Computed values

With PBEsol, we obtain for KI (space group Pm-3m) an electron effective mass of 0.28 electron masses. As measured, KI (Fm-3m) has an electron mass of 0.536 m_e (polaron mass, cyclotron resonance).
With SevenNet-l3i5 (machine-learned potential), we obtain for HfRh3 (space group Pm-3m) (-3.6% biaxial strain in the (001) plane) (remark: without LO-TO splitting) a highest zone-center phonon of 199 cm⁻¹.
With r2SCAN+rVV10, we obtain for hexagonal GST-147 (space group P3̄m1, no. 164) a formation energy of -0.1 eV per atom. Measurements on it find a formation enthalpy of -135.32 kJ/mol, or -0.11687 eV/atom (layered tetradymite-like, 298 K, silver-saturated, extrapolated from 455-505 K, EMF of galvanic cells).
With PBE, we obtain for O10 P4 Sb1 Ta1 (space group Pc, no. 7) (-1% (010) biaxial strain) an energy relative to the unstrained cell of 0.535 meV/atom and a mean in-plane stress, positive in tension of -0.518 GPa.
With HSE06, we obtain for Ge1 O8 Si2 Sn1 (space group I4̄m2, no. 119) a computed band gap of 3.5 eV.
Calculations on WMo3S8 (space group Cm) (-1% uniaxial strain along [010]) with vdW-DF-cx yield a computed smallest direct gap of 1.560 eV.
With r2SCAN, we obtain for rock-salt thulium antimonide a magnetic moment of 0.8 μB per atom.
With PBE, we obtain for Al3 O6 Y1 (space group C2/m, no. 12) (+0.75% (001) biaxial strain) a longest distance from Y to its first shell of neighbours of 2.380 Å and a strain normal to the (001) plane of -0.509 %.
Calculations on MnP-type chromium phosphide with AM05 yield a density of states within about 0.2 eV of the Fermi level of 0.887 states/eV per atom.
With MACE-MPA-0+D3(BJ) (machine-learned potential), we obtain for Mg4 O7 Zn3 (space group Imm2, no. 44) (+1% (010) biaxial strain) a volume of 10 Å³ per atom.
Calculations on rock-salt sodium fluoride with GW (G₀W₀@PBE) yield a computed band gap of 10.3 eV. Experiment gives it a band gap of 11.0 eV.
Calculations on a nanosheet of ordered In₀.₅Ga₀.₅Se with PBEsol (remark: without LO-TO splitting) yield a highest zone-center phonon of 267 cm⁻¹.
With PBE, we obtain for Ag1 Al2 Cu1 (space group Cm, no. 8) a lattice constant a of 9.101 Å, a lattice constant b of 2.983 Å, a lattice constant c of 4.604 Å, a density of 6.085 g/cm³, a mean distance to the nearest neighbour of 2.663 Å and a β of the conventional cell of 100.2 °.
With PBEsol, we obtain for Co1 Ru1 Si4 (space group R3̄m, no. 166) a lattice constant a of 3.778 Å, a lattice constant c of 39.57 Å, a density of 5.546 g/cm³, a mean distance to the nearest neighbour of 2.329 Å, a shortest distance from Ru to its first shell of neighbours of 2.418 Å and a longest distance from Ru to its first shell of neighbours of 2.509 Å.
Calculations on MgCrO4 (space group I41/amd) with MACE-MPA-0 (machine-learned potential) yield a volume of 12 Å³ per atom. As measured, MgCrO4 (Cmcm) has a volume of 11.78 Å³/atom (diffraction).
Calculations on Ga2 Se1 Te3 Tl2 (space group Cmmm, no. 65) with revPBE (remark: doubtful: it includes the strain energy of another functional's geometry) yield a formation energy of -0.4 eV per atom.
With PBE, we obtain for As1 Nb1 O4 (space group Pna2₁, no. 33) (+0.8% axial strain in the [001] direction) (remark: doubtful) a hole mass (harmonic mean over directions) of 5.162 m_e.
With r2SCAN, we obtain for Co3 Ru3 Ta1 W1 (space group P4mm, no. 99) a volume of 13 Å³ per atom.
Calculations on ordered Mg₀.₈Zn₀.₂O (space group Immm, no. 71) with LDA (remark: doubtful) yield a hole mass (harmonic mean over directions) of 2.060 m_e.
With PBE, we obtain for Ag3 I4 Na1 (space group P4̄3m, no. 215) (remark: doubtful: it includes the strain energy of another functional's geometry) a formation energy of -0.6 eV per atom.
With LDA, we obtain for boron nitride (space group Fmm2, no. 42) a computed band gap of 3.3 eV. Measurements on BN (hexagonal, P63/mmc) find a band gap of 5.9 eV.
With WC, we obtain for Co1 Li6 Mn1 N4 (space group I222, no. 23) (+0.75% (001) biaxial strain) (remark: doubtful) a density of states within about 0.4 eV of the Fermi level of 0.412 states/eV per atom, an energy relative to the unstrained cell of 1.002 meV/atom and a mean in-plane stress, positive in tension of 2.349 GPa.
With PET-OMAD-S (machine-learned potential), we obtain for HfTaSi4 (space group Amm2) a lowest optical phonon at the zone centre (negative if imaginary) of 97.87 cm⁻¹.
Calculations on S3 Ti1 Y1 (space group Pm3̄m, no. 221) with PET-OMat-S (machine-learned potential) yield a formation energy of -1.3 eV per atom.
Calculations on Pb6 S1 Se2 Te3 (space group P3m1, no. 156) with PET-OMat-S (machine-learned potential) (remark: doubtful: it relaxed to a cell whose proportions differ from the given one's by over 8%; without LO-TO splitting) yield a highest zone-center phonon of 188 cm⁻¹.
Calculations on Ni1 Ru1 (space group P4/mmm, no. 123) with MACE-MPA-0 (machine-learned potential) (remark: without LO-TO splitting) yield a highest zone-center phonon of 169 cm⁻¹.
Calculations on Al3 Ir1 Nb1 Ru4 Ti1 (space group Amm2, no. 38) (-2.25% (100) biaxial strain) with r2SCAN yield a computed band gap of 0.0 eV.
Calculations on GeSc2SeTe3 (space group Imm2) with HSE06 yield a computed band gap of 0.9 eV.
With EAM (force field), we obtain for Co2 Ni1 Pt1 (space group C2/m, no. 12) (+3.6% (001) biaxial strain) a volume of 12 Å³ per atom.
With AM05, we obtain for HfGeSi2O8 (space group Imm2) (-1% biaxial strain in the (001) plane) an electron effective mass of 0.39 electron masses.
Calculations on Br1 Ga1 S1 (space group Pmmn, no. 59) (-3.6% axial strain in the [010] direction) with PBE+D3(BJ) yield a lowest optical phonon at the zone centre (negative if imaginary) of 61.78 cm⁻¹.
With PET-OMat-S (machine-learned potential), we obtain for Hf1 V1 (space group P6̄m2, no. 187) a bulk modulus of 111 GPa.